NaYIn₂I₆ (No. 146)
functional: PBEsol
cell parameter a: 8.279 Å
lattice parameter c: 20.70 Å
D_calc: 4.472 g/cm³
mean nearest-neighbor separation: 3.090 Å

W₃VSe₈ (No. 187), -0.8% biaxial strain in the (10-10) plane
functional: r²SCAN+D3(BJ)
maximum atom-resolved spin moment: 1.063 μB

Zn3HgS4 (Pmm2)
functional: PBEsol
heat of formation: -0.6 eV/atom

Pb₂CdBr₆ (No. 162)
functional: LDA (VWN)
theoretical E_gap: 2.6 eV

L10 CoPt (No. 123), +1% uniaxial strain along [001], other dimensions held
functional: HSE06
total magnetic moment per atom: 1.3 μB/atom
experiment: unstrained CoPt (P4/mmm): net moment 1.2 μB/atom

CaCdOS (P63mc)
functional: HSE06
theoretical E_gap: 2.9 eV

Li8Cu (C2/m), on the lattice of Ag8Cu
functional: PBEsol
mean nearest-neighbor separation: 2.674 Å
mean Li-site bond distance (CN = 12): 2.858 Å

Ca₂ScNbO₆ (No. 123)
functional: r2SCAN
D_calc: 4.037 g/cm³
mean nearest-neighbor separation: 2.107 Å
cell parameter a: 4.004 Å
lattice parameter c: 8.059 Å
mean Nb-site bond distance (CN = 6): 1.979 Å

BiF₃ (No. 194), at 7.5 GPa
functional: HSE06
atomic volume: 12 Å3/atom
experiment: BiF3 (Fm-3m) at ambient pressure: volume 12.10 Å³/atom (295 K, diffraction)

Tl₂Ag₂SeS (No. 99)
functional: PBEsol
atomic volume: 23 Å3/atom

Co2CuAl (P4/mmm)
functional: EAM (force field)
C44: 57.21 GPa
Voigt-Reuss-Hill Poisson ratio ν_VRH: 0.322
longitudinal sound speed in the polycrystalline material: 4.434 km s⁻¹
shear sound speed (polycrystalline): 2.274 km s⁻¹
θ_D^el: 326.1 K

In₅N₂P₂Sb (No. 160), at 2 GPa
functional: r2SCAN
relative change in volume ΔV/V_0: -2.572 %

C14H6Br2O2 (P-1), at 6 GPa
functional: r²SCANh
theoretical smallest direct gap: 1.642 eV

Ta7Mo (R-3m), +3.6% uniaxial strain along [1-100], other dimensions held
functional: SCAN+rVV10
density of states within about 0.2 eV of the Fermi energy: 1.214 states/eV per atom

HfMoCN (No. 156)
functional: PET-OMat-S (machine-learned potential)
heat of formation: -0.5 eV/atom

Mn₄Co₃Ni (No. 123)
functional: r2SCAN
density of states within about 0.2 eV of the Fermi energy: 0.625 states/eV per atom
spin polarization ratio near the Fermi energy: 83.67 %
Voigt–Reuss–Hill shear modulus: 109.3 GPa
E_VRH: 275.8 GPa
C11: 305.5 GPa
C12: 136.6 GPa

TiCo6Si5 (Cmmm)
functional: HSE06
atomic volume: 11 Å3/atom

Ba₂CaNbSe₆ (No. 12)
functional: SevenNet-0 (machine-learned potential)
heat of formation: -1.4 eV/atom

Mg₂TaPt₄Si₃ (No. 115)
functional: r2SCAN
atomic volume: 17 Å3/atom

Pd₅Li₂Sb (No. 139)
functional: HSE06
density of states within about 0.2 eV of the Fermi energy: 0.319 states/eV per atom

simple cubic BaBiO₃, at 4.5 GPa
functional: PBEsol
cell parameter a: 4.313 Å
D_calc: 8.163 g/cm³
relative change in volume ΔV/V_0: -3.499 %
experiment: BaBiO3 (orthorhombic) at ambient pressure: density 7.88 g/cm³

LaPd₄Ga (No. 65)
functional: HSE06
density of states within about 0.2 eV of the Fermi energy: 0.238 states/eV per atom

Na₃BiAs₆Se₁₂ (No. 147)
functional: MS1
remark: doubtful: it includes the strain energy of another functional's geometry
heat of formation: -0.4 eV/atom

Y₂Sc₃GaN₆ (No. 99), at 5 GPa
functional: r2SCAN
atomic volume: 12 Å3/atom

Si3GeC4 (Amm2)
functional: r²SCAN0
atomic volume: 11 Å3/atom

TiSi₂O₆ (No. 5), +2.4% uniaxial strain along [010]
functional: r2SCAN
hole effective mass (harmonic mean over directions): 2.765 m0

Hf₃Ru (No. 223), on the lattice of Nb3Ru
functional: HSE06
density of states within about 0.2 eV of the Fermi energy: 0.754 states/eV per atom

RbSbV₂O₆ (No. 121), at 6 GPa
functional: r2SCAN
cell parameter a: 5.358 Å
lattice parameter c: 7.712 Å
D_calc: 6.078 g/cm³
mean nearest-neighbor separation: 2.040 Å
shortest Rb–neighbor distance in the first coordination shell: 2.613 Å
d_max from Rb to its first coordination shell: 2.844 Å

GaAlNSb (No. 156)
functional: r2SCAN
density of states within about 0.2 eV of the Fermi energy: 0.290 states/eV per atom

ScTi₃Bi₂P₂ (No. 164), P3m1 order with 2% unlike pairs
functional: PBEsol
remark: doubtful: a label or description may not fit the structure that was computed
density of states within about 0.4 eV of the Fermi energy: 0.591 states/eV per atom
relative energy taking the P3m1 atomic ordering with 24% unlike-species pairs as zero: -7.828 meV per atom

pyrite-type SiO2 (Pa-3)
functional: PBEsol
theoretical E_gap: 4.4 eV
experiment: SiO2 (phase not stated): band gap 9.0 eV (indirect)

NiVSb₂ (No. 194)
functional: HSE06
density of states within about 0.2 eV of the Fermi energy: 0.407 states/eV per atom
Voigt–Reuss–Hill shear modulus: 61.76 GPa
E_VRH: 159.5 GPa
C11: 180.3 GPa
C12: 87.94 GPa
C13: 102.8 GPa